PdMg (space group Pm-3m) (keeping the MgAu lattice) was studied in r2SCAN, where its electronic density of states near the Fermi level (within about 0.2 eV) equals 0.452 states/eV per atom, its mean Fermi speed equals 8.395 10⁵ m/s, its isotropically averaged Drude plasma energy equals 7.690 eV and its directionally averaged resistivity–mean free path product equals 8.400 10⁻¹⁶ Ω m².

Within PBEsol, face-centered cubic Pd is found to have a volume per atom of 15 Å³/atom. Measurements on it find a volume of 14.71 Å³/atom (diffraction).

AgCuAl (space group F-43m) was studied in SevenNet-0 (machine-learned potential), where its heat of formation equals 0.1 eV atom⁻¹.

zinc blende BP (under an applied pressure of 12 GPa) was studied in GFN1-xTB (tight binding), where its volume per atom equals 11 Å³/atom. Experiment gives BP (F-43m) at ambient pressure a volume of 11.77 Å³/atom (diffraction).

trigonal Mg3Sb2 (-1.5% biaxial strain parallel to (0001)) was studied in PBEsol, where its strain energy equals 3.880 meV/atom and its average in-plane stress (tensile positive) equals -1.634 GPa.

Within LDA, rock-salt TaC (space group Fm-3m) (+1.6% biaxial strain in the (001) plane) is found to have a lowest optical phonon frequency at Γ (imaginary shown as negative) of 512.2 1/cm.

Al2PN (space group P-4m2) was studied in PET-OMAD-S (machine-learned potential), where its volume per atom equals 15 Å³/atom.

ordered In0.5Al0.5N (space group P3m1) was studied in WC, where its calculated bandgap energy equals 0.9 eV. In the lab, In0.5Al0.5N (alloy, wurtzite, P63mc) shows an optical gap of 2.56 eV (film, sputtered on sapphire, degenerate n-type 10^20-10^21 cm-3, Burstein-Moss shifted).

Within vdW-DF-cx, KO3Br (space group R3m) is found to have a volume per atom of 16 Å³/atom. Measurements on it find a volume of 16.95 Å³/atom (diffraction).

Within PBE, KMgH3 (space group Pm-3m) is found to have a Poisson's ratio (Voigt–Reuss–Hill average) of 0.154, a polycrystalline longitudinal elastic wave velocity v_l of 6.744 km/s, an aggregate shear-wave velocity V_S of 4.314 km/s and a Debye temperature Θ_D from the average sound velocity of 600.9 K.

WHfTaC3 (space group I4mm) was studied in r2SCAN, where its electronic density of states near the Fermi level (within about 0.2 eV) equals 0.314 states/eV per atom.

tetragonal MgF2 was studied in HSE06@PBE, where its calculated bandgap energy equals 9.3 eV. Experimentally, it has an optical gap of 11.8 eV (single crystal).

ordered Mg0.5Zn0.5Se (space group R-3m) was studied in MACE-MPA-0 (machine-learned potential), where its elastic modulus C44 equals 29.46 GPa, its Poisson's ratio (Voigt–Reuss–Hill average) equals 0.298, its polycrystalline longitudinal elastic wave velocity v_l equals 4.605 km/s, its aggregate shear-wave velocity V_S equals 2.470 km/s and its Debye temperature Θ_D from the average sound velocity equals 302.2 K.

cubic TaKO3 (under an applied pressure of 20 GPa) was studied in LAK, where its average electron effective mass equals 0.42 m₀. Measurements on TaKO3 (perovskite, Pm-3m) at ambient pressure find an electron mass of 0.8 m_e (density-of-states, Seebeck coefficient).

beta-AlLi (uniaxially strained by -2% along [110]) was studied in PBEsol (remark: doubtful: the k-mesh, or the interpolation on it, may be too coarse), where its room-temperature resistivity equals 32 μΩ·cm. Experiment gives unstrained AlLi (NaTl type, Fd-3m) a resistivity of 10 μΩ cm (approximate value).

Within PBE, hcp Ru (space group P63/mmc) is found to have an electronic density of states near the Fermi level (within about 0.2 eV) of 0.806 states/eV per atom and a mean Fermi speed of 6.791 10⁵ m/s.